Simulation summary

- CuTaS3 (Pnma, #62), (001) biaxial strain, ε∥ = +1.5%, ε⊥ = 0: HSE calculated smallest valence-to-conduction band gap at the same k-point 1.173 eV; vs experiment: unstrained CuTaS3 (Pnma): band gap 1.24 eV (photoluminescence)
- B2 CuPd, under biaxial strain of -1% in the (001) plane: GGA-PBEsol density ρ 10.88 g/cc, avg. NN distance rNN 2.564 Å, distance from palladium to the closest atom in its first coordination shell 2.564 Å, largest Pd–ligand distance in the first coordination shell 2.564 Å, strain component in the direction normal to (001) 1.732 %
- CuAu-ordered InGaP2 (P-4m2, #115): HSE calculated smallest valence-to-conduction band gap at the same k-point 1.883 eV; vs experiment: Ga0.5In0.5P (alloy, F-43m): band gap 1.98 eV
- GaSc5N6 (Amm2, #38): HSE calculated band gap 1.84 eV